Computed values

compound  symmetry  system  method  remark  result  measured
K2Bi2O2SSe  P4mm  -  HISS+SOC  -  calculated lowest direct bandgap 1.793 eV  -
Ca2LaTaO6  R-3  -0.8% biaxial strain in the (0001) plane  HSE06  -  calculated lowest direct bandgap 5.403 eV  -
Bi2 Cl2 S1 Te1  P3m1  uniaxially strained by -1% along [0001]  HSE06+D3  -  calculated lowest direct bandgap 1.716 eV  -
Br2 Fr2 K2 O1  I4/mmm  -  HSE06  -  calculated lowest direct bandgap 2.201 eV  -
Ca2 O8 Sn3  C2/m  -  DD-r2SCANH  -  calculated lowest direct bandgap 6.061 eV  -
rock-salt MgSe  -  -  WC  -  calculated lowest direct bandgap 2.473 eV  MgSe (zincblende, F-43m): band gap = 4.0 eV
ScGaAlN3  P3m1  -  r2SCAN  -  calculated lowest direct bandgap 2.442 eV  -
Be3 Cd1 S3 Se1  Pmm2  -  r2SCAN0  -  calculated lowest direct bandgap 4.625 eV  -
half-Heusler HfPtGe  -  -  r2SCAN  -  calculated lowest direct bandgap 1.562 eV  -
N2 O1 Ti2  Cmc2_1  -  OFR2  -  calculated lowest direct bandgap 2.264 eV  -
Al2O3  R3m  -1.5% biaxial strain in the (0001) plane  N12-SX  -  calculated lowest direct bandgap 6.906 eV  unstrained Al2O3 (R-3c): band gap = 9.0 eV
Ge1 Se1  R-3m  keeping the GeTe lattice  rVV10  doubtful: the gap is so narrow that the bands may be crossed or inverted  calculated lowest direct bandgap 0.084 eV  unstrained Ge1 Se1 (Pnma): smallest direct gap = 1.15 eV (single crystal, room-temperature absorption)
Au1 O2 Y1  R-3m  -  DD-RSH-CAM  -  calculated lowest direct bandgap 4.423 eV; median of the energy distribution of optical transitions 8.495 eV  -
Ca1 O4 Sr1  C2  +3% (001) biaxial strain, out-of-plane dimension fixed  HSE06  -  calculated lowest direct bandgap 5.427 eV; strain energy Es 13.54 meV atom⁻¹; mean biaxial stress (tension positive) 5.134 GPa  -
zinc-blende AlP  F-43m  -3% biaxial strain in the (111) plane  r2SCAN0  -  calculated lowest direct bandgap 5.118 eV  unstrained AlP (zincblende, F-43m): smallest direct gap = 3.62 eV (298 K)
CuAlC4N4  P-43m  -  DD-r2SCANH  -  calculated lowest direct bandgap 6.433 eV  -
As2 Be2 Ca1  P-3m1  -  evGW0@r2SCAN  -  calculated lowest direct bandgap 2.650 eV  -
4H-ZnS  P63mc  +2.4% uniaxial strain along [11-20], other dimensions held  B1WC  -  calculated lowest direct bandgap 3.104 eV  unstrained ZnS (4H, P63mc): band gap = 3.85 eV
S2 Se4 Sn3  P3m1  uniaxially strained by -0.5% along [0001]  DD-RSH-CAM  -  calculated lowest direct bandgap 1.864 eV  -
Ag1 Cl6 Ta1  R-3  at 1.5 GPa  PBEsol  -  calculated lowest direct bandgap 1.774 eV  -
Ge1 Ru4 Si3  R3  -  HISS  -  calculated lowest direct bandgap 1.057 eV  -
Au2 Br3 Cs6 I1  C2  -  r2SCAN+D4  -  calculated lowest direct bandgap 3.672 eV  -
Al5P2AsBi2  I-4m2  -  evGW0@r2SCAN  -  calculated lowest direct bandgap 1.074 eV  -
O8 Sr6 Zr1  Fm-3m  at 4 GPa  HSE06  -  calculated lowest direct bandgap 5.456 eV  -
K4 S1 Se1  C2/m  keeping the Tl4SSe lattice  HSE06  -  calculated lowest direct bandgap 1.908 eV  -
Cs2GeCl5Br  I4mm  +1.6% uniaxial strain along [110]  vdW-DF-cx  -  calculated lowest direct bandgap 1.939 eV  -
Al1 Ir1 Os1 Zr1  F-43m  -  HSE06  -  calculated lowest direct bandgap 1.109 eV  -
Ca4 S5 Se1  Cm  keeping the Ba4SeS5 lattice  HSE06  doubtful: a control may not isolate what it is meant to, or may not be quite as described  calculated lowest direct bandgap 2.838 eV  -
Ag2 Pb1 S2  P-3m1  -  M08-SO  -  calculated lowest direct bandgap 3.020 eV  -
Cs1 La1 Te2  R3m  uniaxially strained by -2.4% along [11-20]  DSH  -  calculated lowest direct bandgap 3.177 eV  -
Ba2 O6 Sb1 Sc1  Fm-3m  (001) plane strained biaxially by +2.25%  AM05  -  calculated lowest direct bandgap 3.310 eV  unstrained Ba2 O6 Sb1 Sc1 (Fm-3m): band gap = 4.2 eV (powder, diffuse reflectance)
Al1 H1 K1 Sb1  R3m  -  r2SCAN  -  calculated lowest direct bandgap 2.413 eV  -